First-principles data

Task: estimate the HSE03 result for 2H-CuInO2 (space group P63/mmc).
Answer: calculated E_gap 1.23 eV

Task: estimate the r²SCAN result for SrAl6ZrO12 (space group C2) (biaxially strained by -1% in the (100) plane).
Answer: calculated E_gap 3.81 eV

Q: What does HSEsol give for Cd4AsPCl2 (space group Pm) (Pm order with 46% unlike pairs) (remark: doubtful: the step to a band edge, which was taken from another method's bands, may not hold here)?
A: The calculated E_gap is 0.00 eV.

Q: What does HSE give for Cs2AgCrCl6 (space group P-3m1) (uniaxial ε_[11-20] = +2%, ε_⊥ = 0)?
A: The calculated E_gap is 3.09 eV.

Task: estimate the HSE06@PBE result for ordered Ge0.5Si0.5O2 (space group Cmmm) (biaxially strained by -1% in the (100) plane).
Answer: calculated E_gap 5.34 eV

Task: estimate the revPBE result for Cd3Al (space group P-6m2).
Answer: calculated E_gap 0.00 eV

Q: What does r2SCAN+rVV10 give for ZrBr (space group R-3m) (biaxially strained by +0.8% in the (0001) plane)?
A: The calculated E_gap is 0.00 eV.

Task: estimate the MS2 result for HfTaNi6 (space group P-6m2) (biaxially strained by +2% in the (11-20) plane).
Answer: calculated E_gap 0.00 eV

Task: estimate the PBE+D4 result for In2GaAs3 (space group I-4m2) (+2.4% biaxial strain in the (001) plane).
Answer: calculated E_gap 0.00 eV

Q: What does HSE06@PBE give for GaAlN2 (space group P3m1) (-1.5% uniaxial strain along [0001])?
A: The calculated E_gap is 3.97 eV.

Task: estimate the GGA-PBE result for LiTaO3 (space group R-3c) (at 4 GPa).
Answer: calculated E_gap 3.33 eV
Experimentally, LiTaO3 (R3c) at ambient pressure has a band gap of 4.71 eV (UV absorption edge).

Q: What does vdW-DF-cx give for wurtzite InN (space group P6_3mc) (uniaxial ε_[0001] = +3%, ε_⊥ = 0)?
A: The calculated E_gap is 0.00 eV.
When unstrained InN (wurtzite, P63mc) is measured, the band gap is 0.7 eV (298 K, approximate).

Q: What does HSE give for cubic PbTiO3 (space group Pm-3m)?
A: The calculated E_gap is 2.66 eV.

Task: estimate the GGA-PBE result for In4CN3 (space group Pm-3m).
Answer: calculated E_gap 0.00 eV

Task: estimate the HSE06@PBE result for ordered Mg0.5Zn0.5Se (space group P6_3mc) (at 2 GPa).
Answer: calculated E_gap 2.93 eV

Task: estimate the GW (G0W0@PBE) result for HfGeO4 (space group Cmmm).
Answer: calculated E_gap 3.29 eV

Task: estimate the HSE result for ordered Ga0.5In0.5N (space group R-3m).
Answer: calculated E_gap 1.73 eV
Measurements on Ga0.5In0.5N (alloy, wurtzite, P63mc) find a band gap of 1.75 eV (film, 295 K, optical absorption).

Task: estimate the GGA-PBE result for Co2ZrSi2 (space group I4/mmm) (biaxially strained by -2% in the (110) plane).
Answer: calculated E_gap 0.00 eV

Q: What does LDA give for ThCr2Si2-type LaCo2P2?
A: The calculated E_gap is 0.00 eV.
In experiments on it, the band gap is 0 eV (a metal, no gap).

Task: estimate the LDA result for trigonal Mg3Sb2 (biaxially strained by -1% in the (11-20) plane).
Answer: calculated E_gap 0.00 eV
In the lab, unstrained Mg3Sb2 (hexagonal, P-3m1) shows a band gap of 0.82 eV.

Q: What does HSE give for ordered SnS1.5Se0.5 (space group Pm) (biaxially strained by +2% in the (100) plane)?
A: The calculated E_gap is 1.57 eV.

Task: estimate the HSE06@PBE result for Na2SiO3 (space group Cmc21) (+2.4% biaxial strain in the (010) plane).
Answer: calculated E_gap 5.53 eV

Q: What does mBJ give for Hg2MgSTe2 (space group Imm2) (+1% [100] uniaxial strain)?
A: The calculated E_gap is 0.76 eV.

Task: estimate the GGA-PBEsol result for a freestanding sheet of GeTaVS6 (lattice fixed to that of SnTaVS6).
Answer: calculated E_gap 0.30 eV

Task: estimate the GW (G0W0@PBE) result for SrTiO3 (space group Amm2).
Answer: calculated E_gap 3.53 eV
Experiment gives SrTiO3 (perovskite) a band gap of 3.2 eV (approximate value).

Task: estimate the r2SCAN+rVV10 result for InB2P3 (space group Cmcm).
Answer: calculated E_gap 0.00 eV

Q: What does r²SCAN give for ZrRuSi (space group P-62m) (+3% biaxial strain parallel to (11-20), zero out-of-plane strain)?
A: The calculated E_gap is 0.00 eV.
In experiments on unstrained ZrRuSi (Fe2P type, P-62m), the band gap is 0 eV (a metal, no gap).

Q: What does WC give for ordered Hf0.25Ti0.75Si (space group P2_1/m) (biaxially strained by +1.5% in the (001) plane)?
A: The calculated E_gap is 0.00 eV.

Q: What does vdW-DF give for layered Li2MnO3 (space group C2/m) (+3% biaxial strain in the (001) plane)?
A: The calculated E_gap is 1.87 eV.
Experiment gives unstrained Li2MnO3 (C2/m) a band gap of 2.17 eV (powder, diffuse reflectance).

Task: estimate the HSE06@PBE result for ordered ZnS0.25Se0.75 (space group P1) (ordered, space group Cm, 42% unlike pairs).
Answer: calculated E_gap 2.43 eV

Task: estimate the HSE06@PBE result for ZnO (space group P4_2/mnm).
Answer: calculated E_gap 2.58 eV
Experimentally, ZnO (P63mc) has a band gap of 3.2 eV (bulk).

Q: What does LDA give for PbGe5 (space group I-4m2)?
A: The calculated E_gap is 0.00 eV.